Q: What does r2SCAN meta-GGA give for a Ta-on-Zr substitution (Ta_{Zr}) in ZrSe2 (zirconium diselenide) (space group P2_1/c) (x_Ta = 25%)?
A: The calculated largest Eg near the Fermi energy is 0.550 eV and the calculated HOMO-LUMO gap is 0.000 eV.
As measured, undoped ZrSe2 (C6 (CdI2 type), P-3m1) has an optical gap of 1.2 eV (298 K).

Task: estimate the r2SCAN+D3(BJ)-ATM result for the neutral Cu vacancy (V_{Cu}) (3-fold site) in Cu4SnP10 (space group R3m) (calculated in a cell of 30 atoms).
Answer: calculated largest Eg near the Fermi energy 0.680 eV and calculated HOMO-LUMO gap 0.000 eV

Q: What does PBEsol+D3(BJ) give for neutral interstitial H (H_{i}) in SnSiGeO6 (space group P1) (calculated in a cell of 27 atoms)?
A: The calculated largest Eg near the Fermi energy is 2.540 eV and the calculated HOMO-LUMO gap is 0.000 eV.

Task: estimate the TPSS result for neutral interstitial Li (Li_{i}) in K2S (potassium sulphide) (space group Fm-3m) (calculated in a cell of 24 atoms).
Answer: calculated largest Eg near the Fermi energy 2.341 eV and calculated HOMO-LUMO gap 0.000 eV

Q: What does HSE06@PBE give for ZrSnS4 (space group P-3m1)?
A: The calculated largest Eg near the Fermi energy is 1.662 eV and the calculated HOMO-LUMO gap is 1.662 eV.

Task: estimate the DFT (PBEsol) result for the neutral S vacancy (V_{S}) in CdHgSSe (space group Pmm2) (calculated in a cell of 32 atoms).
Answer: calculated largest Eg near the Fermi energy 0.860 eV and calculated HOMO-LUMO gap 0.860 eV

Q: What does B3LYP give for a neutral W-on-Mo antisite (site 3 of 3) in WMo3S8 (space group Pmm2) (24-atom cell)?
A: The calculated largest Eg near the Fermi energy is 1.833 eV and the calculated HOMO-LUMO gap is 1.833 eV.

Q: What does HSE03 give for a neutral O vacancy (4-fold site) in HfO2 (space group Pca21) (24-atom cell)?
A: The calculated largest Eg near the Fermi energy is 2.912 eV and the calculated HOMO-LUMO gap is 2.095 eV.
As measured, HfO2 (phase not stated) has a band gap of 6.0 eV (gate dielectric).

Q: What does r2SCAN+rVV10 give for a Sb-on-Si substitution (Sb_{Si}) (4-fold site) in Si3Se2O4 (space group C2) (substitution level 1/9)?
A: The calculated largest Eg near the Fermi energy is 0.844 eV and the calculated HOMO-LUMO gap is 0.000 eV.

Q: What does DFT (PBE) give for a neutral H interstitial in MgZnSe2 (space group R-3m) (28-atom cell)?
A: The calculated largest Eg near the Fermi energy is 0.428 eV and the calculated HOMO-LUMO gap is 0.000 eV.

Q: What does r2SCAN meta-GGA give for an Al-on-Sn substitution (Al_{Sn}) in LiNbO3-type zinc metastannate (substitution level 1/8)?
A: The calculated largest Eg near the Fermi energy is 2.119 eV and the calculated HOMO-LUMO gap is 0.000 eV.
Experimentally, undoped ZnSnO3 (R3c) has a band gap of 3.4 eV.

Task: estimate the DFT (PBE) result for a Ba-on-Sr substitution (Ba_{Sr}) in SrCeO3 (strontium cerate) (space group P3m1) (substitution level 1/6).
Answer: calculated largest Eg near the Fermi energy 1.869 eV and calculated HOMO-LUMO gap 1.869 eV

Q: What does HSE06@PBE give for AlGaB2P4 (space group P3m1) (remark: doubtful)?
A: The calculated largest Eg near the Fermi energy is 1.206 eV and the calculated HOMO-LUMO gap is 1.206 eV.

Task: estimate the RPBE result for a C-on-N substitution (C_{N}) (4-fold site) in BaSiN2 (space group P2_1/c) (substitution level 1/16).
Answer: calculated largest Eg near the Fermi energy 2.171 eV and calculated HOMO-LUMO gap 0.334 eV
In the lab, undoped BaSiN2 (Cmce) shows an optical gap of 4.1 eV (roughly, at an unstated temperature).

Task: estimate the revTPSS result for SnGe4STe4 (space group Cm).
Answer: calculated largest Eg near the Fermi energy 0.663 eV and calculated HOMO-LUMO gap 0.663 eV

Task: estimate the DFT (PBEsol) result for Cl substituting for Se in Zn2SeS (space group P-4m2) (under +2% of biaxial strain in the (001) plane, 1 in 8).
Answer: calculated largest Eg near the Fermi energy 1.398 eV and calculated HOMO-LUMO gap 0.000 eV